Calculated properties

When KCoO<sub>2</sub> (space group P4/nmm, tetragonal) (-2% (001) biaxial strain) is calculated with B3LYP (remark: not the ground state), the lowest optical phonon at the zone centre (negative if imaginary) is 104.8 cm⁻¹.

When Ba2ZnSbO6 (space group Fm-3m) is calculated with PBEsol, the lowest optical phonon at the zone centre (negative if imaginary) is 114.7 cm⁻¹.

When Ir<sub>4</sub>In<sub>4</sub>AlB (space group C2/m, monoclinic) is calculated with PET-OMAD-S (machine-learned potential), the lowest optical phonon at the zone centre (negative if imaginary) is 72.38 cm⁻¹.

When Mg<sub>2</sub>CdZnS<sub>4</sub> (space group R3m, rhombohedral) is calculated with r2SCAN, the lowest optical phonon at the zone centre (negative if imaginary) is 39.19 cm⁻¹.

When CuGeNO (space group Pmmn, orthorhombic) is calculated with PBEsol, the lowest optical phonon at the zone centre (negative if imaginary) is 35.41 cm⁻¹.

When In<sub>6</sub>LuScO<sub>2</sub> (space group Fm-3m, cubic) (lattice fixed to that of Y<sub>6</sub>LuScO<sub>2</sub>) is calculated with MACE-MPA-0 (machine-learned potential), the lowest optical phonon at the zone centre (negative if imaginary) is -94.08 cm⁻¹.

When PbSn<sub>4</sub>Te<sub>5</sub> (space group C2/m, monoclinic) is calculated with PBEsol, the lowest optical phonon at the zone centre (negative if imaginary) is 31.52 cm⁻¹.

We ran SevenNet-l3i5 (machine-learned potential) on PbSnSeS (space group Pmm2) (+2% biaxial strain in the (100) plane) and found that its lowest optical phonon at the zone centre (negative if imaginary) is -113.3 cm⁻¹.

We ran PBEsol on antiperovskite Sr<sub>3</sub>SnO (uniaxial [001] strain of +0.8%) and found that its lowest optical phonon at the zone centre (negative if imaginary) is 83.94 cm⁻¹.

When Hf2Mn3Ir (space group R-3m) is calculated with HSE06 (remark: not the ground state), the lowest optical phonon at the zone centre (negative if imaginary) is 79.76 cm⁻¹.

When Sc<sub>3</sub>CoAl<sub>3</sub>Ge<sub>2</sub> (space group P-62m, hexagonal) ((10-10) biaxial strain, ε<sub>∥</sub> = +1.5%, ε<sub>⊥</sub> = 0) is calculated with r2SCAN, the lowest optical phonon at the zone centre (negative if imaginary) is 166.9 cm⁻¹.

When CdSnO3 (space group Pnma) is calculated with PBEsol, the lowest optical phonon at the zone centre (negative if imaginary) is 37.09 cm⁻¹.

When Hf2Ti2CN3 (space group Cmmm) is calculated with MACE-MPA-0 (machine-learned potential), the lowest optical phonon at the zone centre (negative if imaginary) is 88.39 cm⁻¹.

We ran SevenNet-l3i5 (machine-learned potential) on Be<sub>3</sub>CdSeTe<sub>3</sub> (space group R3m, rhombohedral) and found that its lowest optical phonon at the zone centre (negative if imaginary) is 25.98 cm⁻¹.

When Cd<sub>5</sub>S<sub>3</sub>Te<sub>2</sub> (space group I-4m2, tetragonal) is calculated with PET-MAD-S 1.6 (machine-learned potential), the lowest optical phonon at the zone centre (negative if imaginary) is 30.03 cm⁻¹, the mean lattice thermal conductivity at 300 K is 3.587 W/(m K), the lattice thermal conductivity across the c axis at 300 K is 4.134 W/(m K) and the mean lattice thermal conductivity at 300 K with a single isotope of each element is 3.646 W/(m K).

When Y<sub>2</sub>N (space group R-3m, rhombohedral) (lattice fixed to that of In<sub>2</sub>N) is calculated with HSE06, the lowest optical phonon at the zone centre (negative if imaginary) is 58.47 cm⁻¹.

We ran PET-OMat-S+D3(BJ) (machine-learned potential) on monoclinic Cd2MgSeSTe (space group #8) (+2% isotropic strain within the (001) plane) and found that its lowest optical phonon at the zone centre (negative if imaginary) is 43.65 cm⁻¹.

When HfTiS<sub>6</sub> (space group Pm, monoclinic) is calculated with rVV10, the lowest optical phonon at the zone centre (negative if imaginary) is 54.42 cm⁻¹.

When Al4SbP3 (space group P21) (on the lattice of Al4SbAs3) is calculated with PET-OMAD-S+D3(BJ) (machine-learned potential), the lowest optical phonon at the zone centre (negative if imaginary) is 77.60 cm⁻¹.

We ran PET-MAD-S 1.6 (machine-learned potential) on LiZnSH (space group R-3m, rhombohedral) and found that its lowest optical phonon at the zone centre (negative if imaginary) is 64.33 cm⁻¹.

We ran PBEsol on Ag<sub>8</sub>Al (space group I4/mmm, tetragonal) (-3% (110) biaxial strain) and found that its lowest optical phonon at the zone centre (negative if imaginary) is 88.03 cm⁻¹.

When scandium sesquioxide (Sc<sub>2</sub>O<sub>3</sub>) (space group P6<sub>3</sub>/mmc, hexagonal) is calculated with MACE-MPA-0 (machine-learned potential), the lowest optical phonon at the zone centre (negative if imaginary) is 97.48 cm⁻¹.

We ran PBEsol on Mg<sub>2</sub>Zn<sub>3</sub>O<sub>5</sub> (space group I4/mmm, tetragonal) (+1% (001) biaxial strain) and found that its lowest optical phonon at the zone centre (negative if imaginary) is 100.4 cm⁻¹, its mean lattice thermal conductivity at 300 K is 10.86 W/(m K), its lattice thermal conductivity across the c axis at 300 K is 11.57 W/(m K) and its mean lattice thermal conductivity at 300 K with a single isotope of each element is 10.98 W/(m K).

When TaPt<sub>3</sub> (space group Pm-3m, cubic) is calculated with SevenNet-l3i5 (machine-learned potential), the lowest optical phonon at the zone centre (negative if imaginary) is 63.84 cm⁻¹.

When spinel cadmium indium oxide (uniaxial [001] strain of -0.5%) is calculated with PET-OMat-S (machine-learned potential), the lowest optical phonon at the zone centre (negative if imaginary) is 80.29 cm⁻¹.

We ran HSE06 on CdMgSe<sub>2</sub> (space group Pmc2<sub>1</sub>, orthorhombic) and found that its lowest optical phonon at the zone centre (negative if imaginary) is 37.73 cm⁻¹.

We ran PBEsol on Al2S2Se (space group Cc) (on the lattice of Ga2S2Se) and found that its lowest optical phonon at the zone centre (negative if imaginary) is 67.83 cm⁻¹, its mean electronic relative permittivity is 5.430 and its long-wavelength refractive index (mean over directions) is 2.330.

When AlBP<sub>2</sub> (space group P-4m2, tetragonal) (at 4 GPa) is calculated with r2SCAN, the lowest optical phonon at the zone centre (negative if imaginary) is 196.4 cm⁻¹.

We ran PBEsol on NbTa<sub>3</sub>Si<sub>2</sub> (space group Fmm2, orthorhombic) and found that its lowest optical phonon at the zone centre (negative if imaginary) is 110.9 cm⁻¹, its electron-phonon coupling constant λ is 0.343 and its electrons' mean free path at 300 K is 5.032 nm.

Experiment gives unstrained FeS2 (Pa-3) a thermal conductivity of 40 W/(m K) (polycrystal, 300 K). We ran r2SCAN on marcasite ferrous disulfide (space group Pnnm, orthorhombic) (-0.75% (001) biaxial strain) and found that its lowest optical phonon at the zone centre (negative if imaginary) is 213.7 cm⁻¹, its mean lattice thermal conductivity at 300 K is 61.33 W/(m K) and its mean lattice thermal conductivity at 300 K with a single isotope of each element is 66.81 W/(m K).

When K2GaH5 (space group P4/mmm) (on the lattice of K2AlH5) is calculated with r2SCAN, the lowest optical phonon at the zone centre (negative if imaginary) is 93.95 cm⁻¹.

We ran vdW-DF-cx on LaHfRh2 (space group P4/mmm) and found that its lowest optical phonon at the zone centre (negative if imaginary) is 59.15 cm⁻¹.